Calculated properties

compound  space group  case  theory  remark  result  observed
BaAgBiTe3 (0 1 0)  P2_1/m  4.5 Å thick  hybrid DFT (HSE06)  -  γ_surf 0.3 J m⁻²  -
SnO  Pca2_1  -  rev-vdW-DF2  -  calculated band-gap energy 1.6 eV  SnO (P4/nmm): band gap = 0.7 eV (indirect, optical absorption)
NiCu2Al2  R3m  Sn substituting for Al (next to 6 Al and 6 Cu), 1 in 14  DFT (r2SCAN)  -  density of states within about 0.4 eV of the Fermi energy 0.465 states/eV per atom  -
Hf4S2Se5Te  Pm  neutral Te vacancy, 48-atom cell  rev-vdW-DF2  doubtful  total spin magnetic moment of the cell 0.092 μ_B  -
FeCoMn4  P2_1/m  -  PET-OMat-S (machine-learned potential)  -  E_f 0.0 eV/atom  -
Pt13Ag3  Amm2  neutral vacant silver site (Va(Ag)) (next to 2 Ag and 10 Pt), 32-site supercell, μ_Pt at the Pt-rich limit  DFT (r2SCAN)  -  defect formation enthalpy ΔHf 0.8 eV  -
GaS  R-3m  nickel-for-sulfur substitution (Ni(S)), 1 of 14 replaced  vdW-DF2  -  calculated largest gap near EF 0.803 eV; calculated gap between the highest occupied and lowest unoccupied levels 0.803 eV  GaS (3-layer polytype, R-3m): band gap = 2.55 eV (film, room-temperature photoluminescence)
RbCrSe2 (11-20)  P-3m1  5.7 Å thick  DFT (PBEsol)  -  net spin moment 0.8 Bohr magnetons per atom  -
PtZn7Ag  Fmm2  -  hybrid DFT (HSE06)  -  E_f -0.2 eV/atom  -
MgSn7O8  Amm2  2D form, 2-layer-thick film  r2SCAN+D3(BJ)  doubtful  CBM depth below vacuum 2.8 eV  -
Co2AlGe2  -  slab cut parallel to the (0001) plane, thickness ≈ 9 Å, indices referred to the ordered cell, Si substituted for the outermost Ge  DFT (PBEsol)  -  mean nearest-neighbour (NN) spacing 2.325 Å; geometric thickness (center to center of the outermost atoms) 7.688 Å; nearest-neighbor distance between a substituted site and the rest of the film 2.260 Å  -
TiFeCuAl (1 1 0)  F-43m  12.4 Å thick  DFT (LDA)  doubtful: it includes the strain energy of another functional's geometry  γ_surf 2.2 J m⁻²  -
La3Zn2 (1 0 1)  I4/mmm  11.0 Å thick  vdW-DF3-opt2  -  density of states within about 0.2 eV of the Fermi energy 1.213 states/eV per atom  -
CaY2Te3  -  slab cut parallel to the (010) plane, ≈9 Å thick, Ca → Pb substitution at the outermost Ca sites  rMS-RPBEl  -  work function Φ 2.9 eV  -
La3Rh2AgIn3 (10-10)  P-62m  19.6 Å thick  SG4  doubtful: it includes the strain energy of another functional's geometry  γ_surf 1.1 J m⁻²  -
La6Sn3O2 (1 0 1)  I4/mmm  4.8 Å thick  BEEF-vdW  -  work function Φ 2.6 eV  -